At the vdW-DF-C09 level, C15H15N3O2 [P-1, triclinic] (at a pressure of 3 GPa) shows a computed energy band gap of 1.14 eV.
According to DFT-PBEsol, MgPbSSe [R3m, rhombohedral] (ε_[0001] = +1.2%, uniaxial) has an average transverse strain of -0.388 %.
According to r²SCAN+SOC, TaWCu2Rh2 [Imm2, orthorhombic] has a computed energy band gap of 0.00 eV.
According to r²SCAN+rVV10, MoTiSe2Te2 [P3m1, trigonal] (at a pressure of 1.5 GPa) has an average DOS within approximately ±0.2 eV of the Fermi level of 0.392 states/eV per atom.
At the DFT (r2SCAN) level, Hf2Te [C2/m, monoclinic] ((001) in-plane biaxial strain of +3%) shows an a of 15.70 Å, a length of lattice vector b of 3.864 Å, a lattice parameter c of 9.883 Å, a crystal density of 10.74 g/cm³, a mean nearest-neighbour distance of 2.929 Å and a shortest center-to-vertex distance in the Hf coordination polyhedron of 2.891 Å.
According to DFT (LDA), BaHfSb2O8 [P-3m1, trigonal] has a hole conductivity effective mass (directional harmonic mean) of 2.482 m0.
At the DFT (r2SCAN) level, Ti2Cu3 [Cmcm, orthorhombic] (strained +1.5% in shear between [001] and [100]) shows an average DOS within approximately ±0.2 eV of the Fermi level of 0.519 states/eV per atom, a spin polarisation of the electronic states near the Fermi level of 17.50 %, a maximum atom-resolved spin moment of 0.578 Bohr magnetons, a strain energy Es of 0.585 meV per atom and a shear stress component of 0.921 GPa.
According to PBEsol+DMFT, cesium vanadium trichloride [P63/mmc, hexagonal] (under biaxial strain of +1.5% in the (0001) plane, other dimensions fixed) has a max. long-lived d moment (PM state) of 2.917 Bohr magnetons and a largest equal-time local magnetic moment of any d shell of 3.006 Bohr magnetons.
According to RPA@r²SCAN, RbInAsH [P63mc, hexagonal] has an enthalpy of formation of -0.41 eV per atom.
At the HSE06+D3 level, C4H6N2S3 [P21/c] shows an a of 9.326 Å, a length of lattice vector b of 22.19 Å, a lattice parameter c of 7.590 Å, a crystal density of 1.559 g/cm³, a mean nearest-neighbour distance of 1.272 Å and a conventional-cell β of 104.7 degrees.
At the BEEF-vdW level, diyttrium carbide electride [R-3m, rhombohedral] ((10-10) in-plane biaxial strain of +1.5%) shows a volume of 23.4 Å³/atom. In the lab, unstrained Y2C (R-3m) shows a volume of 22.71 Å³/atom (diffraction).
At the hybrid DFT (HSE06) level, La2PdNiBi2 [P-6m2] shows a single-crystal elastic constant C33 of 96.75 GPa, a single-crystal elastic constant C44 of 35.93 GPa, a νH of 0.330, a speed of sound (longitudinal, polycrystalline) of 3.547 km/s, an aggregate shear-wave velocity VS of 1.786 km/s and a Debye temperature (elastic) of 202.1 K.
At the GW (G0W0 from r²SCAN) level, germanium carbide [P3m1, trigonal] (at a pressure of 2 GPa) shows a computed energy band gap of 2.57 eV.
According to DFT-PBEsol, O′3-type Na3SbCo2O6 (up-up-down spin configuration) has a mean nearest-neighbour distance of 2.114 Å.
At the HSE06@PBE level, Ga2AlAsP2 [C2221, orthorhombic] shows a computed smallest direct gap of 2.135 eV.
At the HSE06+D3(BJ) level, C6N6O3 [P21/c, monoclinic] (at a pressure of 4 GPa) shows a lowest optical phonon frequency at Γ (imaginary shown as negative) of 32.75 cm-1.